First-principles data

Compound & Space group & Method & Result & experiment \\
\hline
MgSnCl$_6$ & #148 & SevenNet-l3i5 (machine-learned potential) & modulus of rigidity (Hill average) 17.11 GPa; modulus of elasticity (Hill average) 42.16 GPa; c$_{11}$ 43.89 GPa; c$_{12}$ 9.57 GPa; c$_{13}$ 19.62 GPa; c$_{33}$ 56.60 GPa & - \\
KCu$_3$SSe & #156 & PET-OMAD-S (machine-learned potential) & modulus of rigidity (Hill average) 10.65 GPa; modulus of elasticity (Hill average) 26.55 GPa; c$_{11}$ 45.74 GPa; c$_{12}$ 16.64 GPa; c$_{13}$ 11.56 GPa; c$_{33}$ 14.79 GPa & - \\
HfRu$_2$As$_2$ & #139 & PET-MAD-S 1.6 (machine-learned potential) & modulus of rigidity (Hill average) 38.15 GPa; modulus of elasticity (Hill average) 107.0 GPa; c$_{11}$ 271.7 GPa; c$_{12}$ 149.2 GPa; c$_{13}$ 124.7 GPa; c$_{33}$ 292.0 GPa & - \\
CaWSe4 & I41/a & PET-MAD-S 1.6 (machine-learned potential) & modulus of rigidity (Hill average) 14.13 GPa; modulus of elasticity (Hill average) 37.75 GPa; c$_{11}$ 66.40 GPa; c$_{12}$ 29.22 GPa; c$_{13}$ 27.88 GPa; c$_{33}$ 47.01 GPa & - \\
Ca$_2$TeO & #123 & GGA-PBEsol & modulus of rigidity (Hill average) 34.56 GPa; modulus of elasticity (Hill average) 85.00 GPa; highest Γ-point phonon frequency of the simulation cell 311.4 cm-1; polycrystalline Poisson's ratio ν (Hill average) 0.230; isotropic aggregate V$_P$ 5.041 km s⁻¹; polycrystalline transverse sound velocity 2.987 km s⁻¹ & - \\
Ta3MoN4 & P-6m2 & PET-OMAD-S (machine-learned potential) & modulus of rigidity (Hill average) 191.2 GPa; modulus of elasticity (Hill average) 479.6 GPa; c$_{11}$ 558.6 GPa; c$_{12}$ 191.3 GPa; c$_{13}$ 189.4 GPa; c$_{33}$ 683.1 GPa & - \\
Al$_3$InSb$_2$Bi$_2$ & #42 & PET-OMat-S (machine-learned potential) & modulus of rigidity (Hill average) 21.86 GPa; modulus of elasticity (Hill average) 55.61 GPa; highest Γ-point phonon frequency of the simulation cell 295.7 cm-1; ΔE$_{mix}$ vs. P-4m2 In$_2$SbBi and P-4m2 Al$_2$SbBi 6.269 meV/atom; polycrystalline Poisson's ratio ν (Hill average) 0.272; isotropic aggregate V$_P$ 3.615 km s⁻¹ & - \\
A15 W & - & r²SCAN & modulus of rigidity (Hill average) 146.6 GPa; modulus of elasticity (Hill average) 381.2 GPa; c$_{11}$ 634.4 GPa; c$_{12}$ 159.1 GPa; c$_{44}$ 105.0 GPa; polycrystalline Poisson's ratio ν (Hill average) 0.300 & W (Im-3m): shear modulus 150 GPa (approximate), Young's modulus 407 GPa (wire), Poisson's ratio 0.28 (polycrystal, 295 K) \\